DFT results

1. MgLaTl (#189), +0.8% uniaxial strain along [11-20]: PBE (remark: doubtful) density of states within about 0.2 eV of the Fermi level 0.276 states/eV per atom
2. purple plague (AuAl₂): PBE density of states within about 0.2 eV of the Fermi level 0.306 states/eV per atom, mean Fermi velocity 10.88 10⁵ m/s, shear modulus (Hill average) 40.22 GPa, Young's modulus (Hill average) 107.2 GPa, elastic constant C11 144.0 GPa, elastic constant C12 88.13 GPa
3. CuSe (#129), +1.6% uniaxial strain along [110]: r2SCAN+rVV10 density of states within about 0.2 eV of the Fermi level 0.692 states/eV per atom, mean Fermi velocity 4.553 10⁵ m/s, energy relative to the unstrained cell 0.819 meV/atom, uniaxial stress, positive in tension 0.942 GPa
4. IrTiSi₄ (#166), at 2 GPa: r2SCAN+rVV10 density of states within about 0.2 eV of the Fermi level 0.325 states/eV per atom
5. Hf2V2GeSi (P4mm): PBE density of states within about 0.2 eV of the Fermi level 0.442 states/eV per atom
6. Mn₂Fe₂CoNi₃ (#99), at 20 GPa: PBEsol (remark: doubtful) density of states within about 0.2 eV of the Fermi level 1.168 states/eV per atom, spin polarisation near the Fermi level -1.44 %
7. delafossite PdCoO₂ (#166): optB88-vdW density of states within about 0.2 eV of the Fermi level 0.190 states/eV per atom, mean Fermi velocity 4.527 10⁵ m/s
8. Na₂ReMoO₆ (#148), +1.2% shear strain between [1-100] and [0001]: r2SCAN+rVV10 density of states within about 0.2 eV of the Fermi level 0.273 states/eV per atom
9. SiSn (Cm), -0.75% uniaxial strain along [010]: r2SCAN density of states within about 0.2 eV of the Fermi level 0.032 states/eV per atom, energy relative to the unstrained cell 0.517 meV/atom, uniaxial stress, positive in tension -0.809 GPa
10. Y₄Te₂Se (#166): WC density of states within about 0.2 eV of the Fermi level 0.896 states/eV per atom
11. MnAs (#194), on the lattice of MnSb: LAK density of states within about 0.2 eV of the Fermi level 0.338 states/eV per atom, mean Fermi velocity 5.826 10⁵ m/s, spin polarisation near the Fermi level 27.47 %, largest spin moment on one atom 4.085 μB [experimental value: unstrained MnAs (NiAs type, P63/mmc): ordered moment 3.4 μB (for Mn)]
12. Sr₂PbNbO₆ (#225): r2SCAN density of states within about 0.2 eV of the Fermi level 0.179 states/eV per atom
13. NbSnS₂Se₂ (#156), -0.8% biaxial strain in the (0001) plane: rev-vdW-DF2 density of states within about 0.2 eV of the Fermi level 0.401 states/eV per atom, energy relative to the unstrained cell 1.449 meV/atom, mean in-plane stress, positive in tension -1.237 GPa
14. LaScAlN3 (P3m1), on the lattice of YScAlN3: r2SCAN density of states within about 0.2 eV of the Fermi level 0.023 states/eV per atom
15. fcc Ta: BLYP density of states within about 0.2 eV of the Fermi level 1.256 states/eV per atom, mean Fermi velocity 5.563 10⁵ m/s
16. TiNb2N3 (I4/mmm), on the lattice of HfNb2N3: r2SCAN density of states within about 0.2 eV of the Fermi level 0.527 states/eV per atom
17. fcc Ni, +2.4% biaxial strain in the (111) plane, other dimensions held: PBE density of states within about 0.2 eV of the Fermi level 1.780 states/eV per atom, mean Fermi velocity 2.646 10⁵ m/s, spin polarisation near the Fermi level -79.77 %, largest spin moment on one atom 0.638 μB, energy relative to the unstrained cell 17.00 meV/atom, mean in-plane stress, positive in tension 9.924 GPa [experimental value: unstrained Ni (Fm-3m): ordered moment 0.62 μB (for Ni, neutron scattering)]
18. SrMnO₃ (#221): PBE (remark: not the ground state; doubtful) density of states within about 0.2 eV of the Fermi level 0.301 states/eV per atom, spin polarisation near the Fermi level 91.32 %
19. ZrCuSi2 (P4/nmm): r2SCAN density of states within about 0.2 eV of the Fermi level 0.384 states/eV per atom
20. MgAl₂NbO₆ (#155): r2SCAN density of states within about 0.2 eV of the Fermi level 0.451 states/eV per atom
21. TiB (#62), +4.5% shear strain between [100] and [001]: LDA density of states within about 0.2 eV of the Fermi level 0.520 states/eV per atom
22. Cd₂Bi (#191), on the lattice of In2Bi: r2SCAN (remark: doubtful) density of states within about 0.2 eV of the Fermi level 0.548 states/eV per atom
23. NbSbBr (#160): PBE+D3(BJ) density of states within about 0.2 eV of the Fermi level 0.621 states/eV per atom, mean Fermi velocity 3.685 10⁵ m/s
24. BaFe2P2 (I4/mmm), -2% biaxial strain in the (100) plane: PBE density of states within about 0.2 eV of the Fermi level 0.492 states/eV per atom
25. L12 Ni₃Fe, +1% biaxial strain in the (001) plane: PBEsol density of states within about 0.2 eV of the Fermi level 0.762 states/eV per atom, mean Fermi velocity 2.876 10⁵ m/s, spin polarisation near the Fermi level -58.99 %, largest spin moment on one atom 2.839 μB, energy relative to the unstrained cell 1.790 meV/atom, mean in-plane stress, positive in tension 2.737 GPa [experimental value: unstrained Ni3Fe (Cu3Au type, Pm-3m): ordered moment 2.99 μB (for Fe, ordered state)]
26. CoSnH₃ (#63), +3% uniaxial strain along [001]: r2SCAN+rVV10 density of states within about 0.2 eV of the Fermi level 0.372 states/eV per atom
27. AlBAs₂ (#156): PBEsol density of states within about 0.2 eV of the Fermi level 0.313 states/eV per atom
28. CdCo₂SiO₆ (#164): LDA density of states within about 0.2 eV of the Fermi level 0.526 states/eV per atom
29. SnP (#194), started as wurtzite: r2SCAN (remark: doubtful) density of states within about 0.2 eV of the Fermi level 0.167 states/eV per atom
30. ZrTaSi₄ (#38): PBE density of states within about 0.2 eV of the Fermi level 0.445 states/eV per atom
31. In4CN3 (Pm-3m): PBE density of states within about 0.2 eV of the Fermi level 0.332 states/eV per atom
32. Na₂Al₂SiSb (#99): revPBE (remark: doubtful) density of states within about 0.2 eV of the Fermi level 0.295 states/eV per atom